## tetragonal ZrGeO4 (space group #119)
GGA-PBEsol results
remark: doubtful
m_h* (harmonic average over directions): 5.491 m_0

## YP (space group Fm-3m)
GGA-PBEsol results
calculated density: 4.526 g cm⁻³
nearest-neighbor distance averaged over all atoms: 2.802 Å
lattice parameter a: 5.603 Å
⟨d_NN⟩ (P site, 6-fold coordination): 2.802 Å
observed: density 4.32 g/cm³ (X-ray), a = 5.661 Å (NaCl type)

## orthorhombic Mg10AlAs (space group #38), -1.2% uniaxial strain along [010]
GGA-PBEsol results
longest center-to-vertex distance in the Mg coordination polyhedron: 3.268 Å
average transverse strain: 0.242 %

## cubic ordered BaHf0.5Ti0.5O3 (space group #225)
GGA-PBE results
remark: doubtful
m_h* (harmonic average over directions): 1.161 m_0

## Rb2Sn2O5 (space group P4/mmm), -2.4% uniaxial strain along [100]
GGA-PBEsol results
calculated E_gap: 0.0 eV

## Mo2SSe2Te (space group P3m1), -0.75% uniaxial strain along [0001]
PBE+D3(BJ) results
average transverse strain: 0.050 %

## trigonal PbSbAsO6 (space group #163)
r2SCAN+rVV10 results
calculated E_gap: 2.4 eV

## tetragonal ordered MgSn0.5Si0.5N2 (space group #82)
PET-OMat-S+D3(BJ) (machine-learned potential) results
frequency of the lowest Γ-point optical mode (negative values denote imaginary frequencies): 222.7 1/cm

## SnSi6C7 (space group R3m), +3% biaxial strain in the (0001) plane
GGA-PBEsol results
effective mass of electrons: 0.39 m_0

## cubic BaTaO3 (space group #221)
LDA results
mean atomic volume: 13 A^3/atom

## zinc blende SiC
LDA results
Poisson's ratio (Voigt–Reuss–Hill average): 0.173
empirical Vickers hardness estimate: 29.02 GPa
polycrystalline longitudinal elastic wave velocity v_l: 12.21 km/s
transverse elastic wave velocity in the polycrystal: 7.675 km/s
Debye temperature from elastic wave velocities: 1160 K
observed: Poisson's ratio 0.19 (β), microindentation hardness 25.5 GPa (β), longitudinal speed of sound 11.2 km/s (cubic), Debye temperature 1200 K (3C, quoted as acoustic-phonon Debye temperature, approximate); SiC (phase not stated): transverse speed of sound 7.27 km/s (approximate)

## ZrTlAlAs2 (space group P-4m2)
GGA-PBEsol results
electronic density of states near the Fermi level (within about 0.2 eV): 0.743 states/eV per atom

## tetragonal Pd3Cu (space group #139)
EAM (force field) results
C44: 75.23 GPa
Poisson's ratio (Voigt–Reuss–Hill average): 0.374
polycrystalline longitudinal elastic wave velocity v_l: 4.662 km/s
transverse elastic wave velocity in the polycrystal: 2.094 km/s
Debye temperature from elastic wave velocities: 291.0 K

## tetragonal ordered Cd0.8Hg0.2Se (space group #119), +3% biaxial strain in the (100) plane
CHGNet 0.3.0 (machine-learned potential) results
mean atomic volume: 30 A^3/atom

## cubic LiMgPdSn (space group #216)
GGA-PBEsol results
C44: 69.85 GPa
Poisson's ratio (Voigt–Reuss–Hill average): 0.286
polycrystalline longitudinal elastic wave velocity v_l: 4.658 km/s
transverse elastic wave velocity in the polycrystal: 2.549 km/s
Debye temperature from elastic wave velocities: 331.8 K

## MoS2, two-dimensional crystal
GGA-PBEsol results
remark: without LO-TO splitting
highest Γ-point phonon frequency: 472 1/cm

## MgGeN2 (space group R3m)
rSCAN results
calculated E_g (direct): 0.605 eV
observed: MgGeN2 (Pna21): band gap 4.28 eV (film, optical transmittance)

## Mo5B2Si (space group I4/mcm), at 15 GPa
GGA-PBEsol results
electronic density of states near the Fermi level (within about 0.4 eV): 0.584 states/eV per atom

## cubic BaPb3 (space group #221)
AM05 results
remark: without LO-TO splitting
highest Γ-point phonon frequency: 114 1/cm

## monoclinic ordered Sc0.125Ga0.5Al0.375N (space group #6)
mBJ results
m_h* (harmonic average over directions): 0.858 m_0

## trigonal Li3Mg5 (space group #156)
WC results
electronic density of states near the Fermi level (within about 0.2 eV): 0.415 states/eV per atom

## NbO2, two-dimensional crystal, -1.6% uniaxial strain along a shortest lattice vector
GGA-PBEsol results
frequency of the lowest Γ-point optical mode (negative values denote imaginary frequencies): 291.0 1/cm

## delta-AuSn (space group #194)
GGA-PBEsol results
frequency of the lowest Γ-point optical mode (negative values denote imaginary frequencies): 53.61 1/cm

## CsCl-type CsBr (space group Pm-3m), at 6 GPa
r2SCAN+D3(BJ) results
remark: without LO-TO splitting
highest Γ-point phonon frequency: 123 1/cm
observed: CsBr (Pm-3m) at ambient pressure: highest zone-centre phonon 76.39 cm⁻¹ (measured phonon dispersion)

## AgCu4NiSn2 (space group Amm2), -0.5% biaxial strain in the (100) plane
GGA-PBEsol results
remark: doubtful
elastic strain energy: 0.377 meV/atom

## tetragonal Ti4H5 (space group #111), +3% biaxial strain in the (001) plane, other dimensions held
CHGNet 0.3.0 (machine-learned potential) results
elastic strain energy: 11.08 meV/atom
average in-plane stress (tensile positive): 6.330 GPa

## CdI2-type MgBr2 (space group P-3m1), +0.5% biaxial strain in the (0001) plane
PBE+D3(BJ) results
calculated E_gap: 4.3 eV
observed: unstrained MgBr2 (P-3m1): band gap 8.2 eV

## PbZn2SeTe2 (space group Cm)
GGA-PBEsol results
remark: without LO-TO splitting
highest Γ-point phonon frequency: 203 1/cm

## IrRhCo2 (space group R-3m), +0.75% shear strain between [0001] and [1-100]
GGA-PBE results
electronic density of states near the Fermi level (within about 0.2 eV): 1.440 states/eV per atom
average v_F: 3.511 10⁵ m/s
spin polarisation of the electronic states near the Fermi level: -13.56 %
maximum local spin moment: 1.570 μ_B

## tetragonal Nd2HgSnO6 (space group #123)
MACE-MPA-0 (machine-learned potential) results
frequency of the lowest Γ-point optical mode (negative values denote imaginary frequencies): -256.2 1/cm

## delafossite CuInO2 (space group R-3m)
MACE-MPA-0 (machine-learned potential) results
C44: 16.43 GPa
Poisson's ratio (Voigt–Reuss–Hill average): 0.366
polycrystalline longitudinal elastic wave velocity v_l: 4.999 km/s
transverse elastic wave velocity in the polycrystal: 2.299 km/s
Debye temperature from elastic wave velocities: 316.9 K

## GaN (space group P63/mmc)
rev-vdW-DF2 results
mean atomic volume: 16 A^3/atom
observed: GaN (P63mc): volume 11.52 Å³/atom (diffraction)